DFT results

We ran r²SCAN on lead hafnium oxide (R3c, no. 161) and found that its theoretical minimum direct band gap is 3.49 eV. When PbHfO3 (perovskite, Pbam) is measured, the band gap is 3.4 eV (optical measurement).
When Ca2MgAl3 (P63/mmc) is calculated with r²SCAN, the formation energy is -0.28 eV atom⁻¹.
When Mg₃In (Fm3̄m, no. 225) is calculated with r²SCAN, the V/N is 22.2 Å³/atom.
We ran r²SCAN on CsAu(OH)₂ (P1, no. 1) and found that its V/N is 19.8 Å³/atom.
When thorium nitride iodide (P4/nmm, no. 129) is calculated with r2SCAN+D4, the frequency of the lowest Γ-point optical mode is 59 cm^-1, the highest zone-centre vibrational frequency including the LO shift is 619 cm^-1 and the lowest principal static relative permittivity is 6.55.
We ran r²SCAN on MgRh₃ (Imm2, no. 44) and found that its V/N is 14.1 Å³/atom.
We ran r²SCAN on Li₃AsSe₄ (I4̄2m, no. 121) and found that its volumetric mass density is 3.58 g/cm^3, its decomposition energy (negative if stable) is 21 meV atom⁻¹ and its cohesive energy is 3.05 eV atom⁻¹.
When Pd₃Tl₂Se₂ (R3̄m, no. 166) is calculated with PBEsol, Reuss's bound at 300 K, the PBEsol-calculated K_Reuss at 300 K is 58 GPa.
We ran a learned potential, on a structure that the potential relaxed and DFT didn't on Zr₃NbBe₃Si₃ (Amm2, no. 38) and found that its volume of the MLFF-optimized structure without DFT optimization is 14.76 Å³/atom, its ΔEf with both energy and relaxation from an ML potential instead of DFT is -0.704 eV atom⁻¹ and its energy relative to competing phases from a machine-learning potential, on a geometry optimized with the potential but not with DFT is 15 meV atom⁻¹.
We ran r²SCAN on TlScO₂ (R3̄m, no. 166) and found that its theoretical band gap Eg is 1.10 eV.
When tantalum oxide phosphate (Pnma, no. 62) is calculated with HSE06, the theoretical minimum direct band gap is 4.60 eV.
We ran r2SCAN with independent particles and HSE06's gap, at long wavelengths on BaGeN₂ (Cmce, no. 64) and found that its Δn(ω→0) in the IPA is 0.019 and its n(0) (IPA) is 2.25.
When KBF4 (Cmcm) is calculated with r2SCAN, of the electrons alone, at long wavelengths, the Δn is 0.013 and the refractive index is 1.312. In experiments on KBF4 (Pnma), the size of the birefringence is 0.001. In experiments on KBF4 (avogadrite, Pnma), the refractive index is 1.3 (at 589 nm).
We ran r2SCAN+rVV10 on GaPSeS3 (P21/c) and found that its average effective mass of the heavier carrier is 1.37 m0 and its electron–hole mass asymmetry (larger mean mass divided by smaller) is 1.06.
When Yb₂Bi (I4/mmm, no. 139) is calculated with a learned potential, Reuss's bound at 300 K, on a structure that the potential relaxed and DFT didn't, the MLIP-predicted bulk modulus (Reuss average) at 300 K is 33.5 GPa.
When Li₂PtAu (I4/mmm, no. 139) is calculated with r²SCAN, the r2SCAN resistivity of a square wire of width 8 nm at 300 K is 12.3 μΩ-cm.
We ran HSE06 on K₂Mg(SeO₃)₂ (R3̄m, no. 166) and found that its theoretical band gap Eg is 6.15 eV.
When Eu₂SnCl₆ (P6̄2m, no. 189) is calculated with r2SCAN+rVV10, the ΔEQ(¹¹⁹Sn) is 0.31 mm/s.
When KNb₃Sn₂Bi₂ (Fmmm, no. 69) is calculated with r²SCAN, the volumetric mass density is 7.61 g/cm^3, the decomposition energy (negative if stable) is 5 meV atom⁻¹, the cohesive energy is 4.15 eV atom⁻¹ and the Fermi-level density of states is 0.29 per eV per atom.
When YTc₂Si₂ (I4/mmm, no. 139) is calculated with r²SCAN (remark: the magnetic order is undecided), the largest atomic magnetic moment is 0.21 μ_B, the magnetization is 0.07 T, the modulus of the electron spin polarization P(EF) is 23 % and the energy change from FM to the most stable non-FM ordering is 1.4 meV per magnetic atom.
When Sr2PbN (R-3m) (element: Pb) is calculated with a learned potential, harmonic, on a structure that the potential relaxed and DFT didn't, the lowest Γ-point optical phonon frequency from a machine-learned potential (negative if imaginary) is 38 cm^-1, the highest Γ-point phonon frequency without LO-TO splitting (machine-learning potential) is 409 cm^-1, the lowest phonon frequency at cell-doubling wavevectors from a machine-learning potential (negative if imaginary) is -43 cm^-1, the imaginary soft-mode frequency from an ML potential (most negative value, 0 if none) is -43 cm^-1 and the phonon ω_max (MLIP) is 438 cm^-1.
We ran r²SCAN on ScWTcOs (P4/nmm) and found that its theoretical band gap Eg is 0.00 eV.
When spinel MgSc2Se4 (Fd-3m) is calculated with r²SCAN, the CBM effective mass is 0.57 m0.
When CaBe2Ge2-type YIr₂Si₂ is calculated with anisotropic Eliashberg theory in r2SCAN, the anisotropic Eliashberg Tc (r2SCAN) is 2.1 K. Measurements on it find a superconducting temperature of 2.52 K (by heat capacity, on a polycrystal).
When Na₂BeVF₆ (Fm3̄m, no. 225) is calculated with r2SCAN+U, the volumetric mass density is 3.37 g/cm^3 and the decomposition energy (negative if stable) is 144 meV atom⁻¹.
When TlInPo (P3m1, no. 156) is calculated with r2SCAN+rVV10, the formation energy is -0.18 eV atom⁻¹.
We ran r2SCAN+rVV10 on Sr₅Ag₆Te₂ (R3̄m, no. 166) (wavelength: 633, thickness: 10) and found that its chroma C* is 27, its solar absorptance αs (flat surface) is 50 %, its T_vis (daylight, 10 nm thick film) is 59 %, its bandwidth of hyperbolic dispersion is 0.57 eV and its reflectivity difference ΔR between polarisations at λ = 633 nm is 31 points.
We ran r2SCAN+rVV10 on KTl₂BiCl₆ (R3̄, no. 148) and found that its V/N is 32.7 Å³/atom.
When LiTaMoO₆ (P4̄2₁m, no. 113) is calculated with r²SCAN, the volumetric mass density is 6.26 g/cm^3, the decomposition energy (negative if stable) is 0 meV atom⁻¹ and the cohesive energy is 6.15 eV atom⁻¹.
We ran LDA on HfTa₄N₃ (R3̄m, no. 166) and found that its TD-DFT reflectivity R at λ = 58.4 nm is 21.4 %, its TD-DFT reflectivity R at λ = 30.4 nm is 3.5 %, its TDDFT absorption depth at 58.4 nm is 7.2 nm and its TDDFT absorption depth at 30.4 nm is 6.3 nm.
When HfZr₃ (P6̄m2, no. 187) (spin polarization neglected) is calculated with r²SCAN, the V/N is 23.3 Å³/atom.
When LiCl₃ (C2/m, no. 12) is calculated with DD-r2SCANH, the smallest vertical gap relative to the band gap Eg, both from DD-r2SCANH is 0.13 eV.